Calculated properties

TASK gives HgSnSeTe (P63mc) (4.5 GPa) a threshold energy for strong absorption (10 per micrometer) of 1.745 eV, a reflectance (589 nm) of 40.16 %, an index of refraction n for 589 nm light of 3.862, an extinction coefficient k at 589 nm of 1.475, an index of refraction n for 193 nm light of 1.899 and an extinction coefficient k at 193 nm of 1.686.

MS-B86bl gives molybdenum(VI) oxide-II (-1.5% (001) biaxial strain, out-of-plane dimension fixed) a threshold energy for strong absorption (10 per micrometer) of 3.202 eV, a reflectance (589 nm) of 22.03 %, an index of refraction n for 589 nm light of 2.769, an extinction coefficient k at 589 nm of 0.000, an index of refraction n for 193 nm light of 1.554 and an extinction coefficient k at 193 nm of 1.255. In experiments on unstrained MoO3 (Pnma), the refractive index is 2.3.

r2SCAN gives bismuth(III) sulfide (P-421c) a threshold energy for strong absorption (10 per micrometer) of 2.203 eV, a reflectance (589 nm) of 37.20 %, an index of refraction n for 589 nm light of 4.111, an extinction coefficient k at 589 nm of 0.251, an index of refraction n for 193 nm light of 1.078 and an extinction coefficient k at 193 nm of 1.903.

PBEsol predicts that Rb3CoH6 (Fm-3m) ((111) biaxial strain, ε = +2.4%) has a threshold energy for strong absorption (10 per micrometer) of 3.724 eV, a reflectance (589 nm) of 12.25 %, an index of refraction n for 589 nm light of 2.077, an extinction coefficient k at 589 nm of 0.004, an index of refraction n for 193 nm light of 1.336 and an extinction coefficient k at 193 nm of 0.793.

TPSS predicts that Cd4Hf3SnO12 (P-1) has a threshold energy for strong absorption (10 per micrometer) of 3.763 eV, a reflectance (589 nm) of 15.80 %, an index of refraction n for 589 nm light of 2.320, an extinction coefficient k at 589 nm of 0.000, an index of refraction n for 193 nm light of 2.434 and an extinction coefficient k at 193 nm of 1.332.

GW (G0W0@HSE06) predicts that Ba2TiGeO6 (P4/mmm) has a threshold energy for strong absorption (10 per micrometer) of 4.848 eV, a reflectance (589 nm) of 13.77 %, an index of refraction n for 589 nm light of 2.180, an extinction coefficient k at 589 nm of 0.000, an index of refraction n for 193 nm light of 1.736 and an extinction coefficient k at 193 nm of 0.885.

HSE06 predicts that alpha-PbO2-type SnO2 (Pbcn) (+2.4% uniaxial strain along [001], other dimensions held) has a threshold energy for strong absorption (10 per micrometer) of 4.889 eV, a reflectance (589 nm) of 10.16 %, an index of refraction n for 589 nm light of 1.935, an extinction coefficient k at 589 nm of 0.000, an index of refraction n for 193 nm light of 2.164 and an extinction coefficient k at 193 nm of 0.356. In the lab, unstrained SnO2 (rutile, P42/mnm) shows a refractive index of 2 (approximate).

PBEsol predicts that Ca6W2N6O (R-3) (6 GPa) has a threshold energy for strong absorption (10 per micrometer) of 1.570 eV, a reflectance (589 nm) of 26.30 %, an index of refraction n for 589 nm light of 2.712, an extinction coefficient k at 589 nm of 0.970, an index of refraction n for 193 nm light of 1.859 and an extinction coefficient k at 193 nm of 1.414.

PBEsol gives MgAs4O8 (P-1) (remark: doubtful: it relaxed to a cell whose proportions differ from the given one's by over 8%) a threshold energy for strong absorption (10 per micrometer) of 2.886 eV, a reflectance (589 nm) of 17.26 %, an index of refraction n for 589 nm light of 2.413, an extinction coefficient k at 589 nm of 0.128, an index of refraction n for 193 nm light of 2.033 and an extinction coefficient k at 193 nm of 1.111.

HSE06 gives cinnabar CdTe (P3121) (+2.4% shear strain between [11-20] and [0001]) (remark: doubtful) a threshold energy for strong absorption (10 per micrometer) of 2.724 eV, a reflectance (589 nm) of 32.80 %, an index of refraction n for 589 nm light of 3.658, an extinction coefficient k at 589 nm of 0.273, an index of refraction n for 193 nm light of 1.399 and an extinction coefficient k at 193 nm of 2.392. In the lab, unstrained CdTe (F-43m) shows a refractive index of 2.7 (mid-IR optics).

SCAN gives CaHfPb2O6 (F-43m) a threshold energy for strong absorption (10 per micrometer) of 3.843 eV, a reflectance (589 nm) of 17.11 %, an index of refraction n for 589 nm light of 2.410, an extinction coefficient k at 589 nm of 0.000, an index of refraction n for 193 nm light of 2.063 and an extinction coefficient k at 193 nm of 1.221.

r²SCANh gives stannite-type silver zinc tin sulfide a threshold energy for strong absorption (10 per micrometer) of 2.519 eV, a reflectance (589 nm) of 21.22 %, an index of refraction n for 589 nm light of 2.686, an extinction coefficient k at 589 nm of 0.226, an index of refraction n for 193 nm light of 2.424 and an extinction coefficient k at 193 nm of 1.291.

SOGGA predicts that MgCdSe2 (Amm2) (+1% biaxial strain in the (100) plane, other dimensions held) has a threshold energy for strong absorption (10 per micrometer) of 2.799 eV, a reflectance (589 nm) of 21.66 %, an index of refraction n for 589 nm light of 2.723, an extinction coefficient k at 589 nm of 0.204, an index of refraction n for 193 nm light of 2.349 and an extinction coefficient k at 193 nm of 2.000.

PBEsol predicts that BaF2 (P63/mmc) (at 16 GPa) has a threshold energy for strong absorption (10 per micrometer) of 7.370 eV, a reflectance (589 nm) of 8.053 %, an index of refraction n for 589 nm light of 1.792, an extinction coefficient k at 589 nm of 0.000, an index of refraction n for 193 nm light of 2.047 and an extinction coefficient k at 193 nm of 0.001. In the lab, BaF2 (Fm-3m) at ambient pressure shows a refractive index of 1.46 (infrared optical material).

PBEsol gives kesterite-type CZGS (-1% [110] uniaxial strain) a threshold energy for strong absorption (10 per micrometer) of 1.487 eV, a reflectance (589 nm) of 26.94 %, an index of refraction n for 589 nm light of 2.812, an extinction coefficient k at 589 nm of 0.929, an index of refraction n for 193 nm light of 2.472 and an extinction coefficient k at 193 nm of 2.151. When unstrained Cu2ZnGeS4 (I-4) is measured, the refractive index is 2.65 (at 886 nm, variable-angle spectroscopic ellipsometry).

r2SCAN gives Sr2TiPtO6 (Fm-3m) a threshold energy for strong absorption (10 per micrometer) of 2.803 eV, an index of refraction n for 589 nm light of 2.801, an extinction coefficient k at 589 nm of 0.063, an index of refraction n for 193 nm light of 1.716 and an extinction coefficient k at 193 nm of 1.337.